{"compound": "SnCdSe2", "space_group": "P4/mmm", "method": "DFT-PBE", "DOS within ~0.2 eV of E_F [states/eV per atom]": 0.196, "Fermi velocity averaged over the Fermi surface [10⁵ m/s]": 7.015}
{"compound": "Sr3HfTi2O9", "space_group": "P4/mmm", "system": "-1% equibiaxial strain in (001)", "method": "DFT-PBE", "lattice parameter a [Å]": 3.988, "c-axis length [Å]": 12.04, "crystal density [g cm⁻³]": 5.904, "average nearest-neighbor distance [Å]": 2.135, "shortest center-to-vertex distance in the O coordination polyhedron [Å]": 1.942, "longest O bond length in the first coordination shell [Å]": 2.118}
{"compound": "Sc3InN4", "space_group": "R-3m", "method": "DFT-PBE", "elastic stiffness constant C13 [GPa]": 89.38, "elastic stiffness constant C33 [GPa]": 378.1, "elastic stiffness constant C44 [GPa]": 102.2, "Hill-averaged Poisson ratio": 0.233, "polycrystalline longitudinal sound velocity [km/s]": 8.146, "transverse acoustic velocity v_T in polycrystalline form [km/s]": 4.807}
{"compound": "1T-hafnium(IV) selenide", "space_group": "P-3m1", "method": "GW (G0W0 from PBE)", "calculated bandgap [eV]": 0.96, "measured": "band gap = 1.0 eV (295 K, scanning tunnelling spectroscopy)"}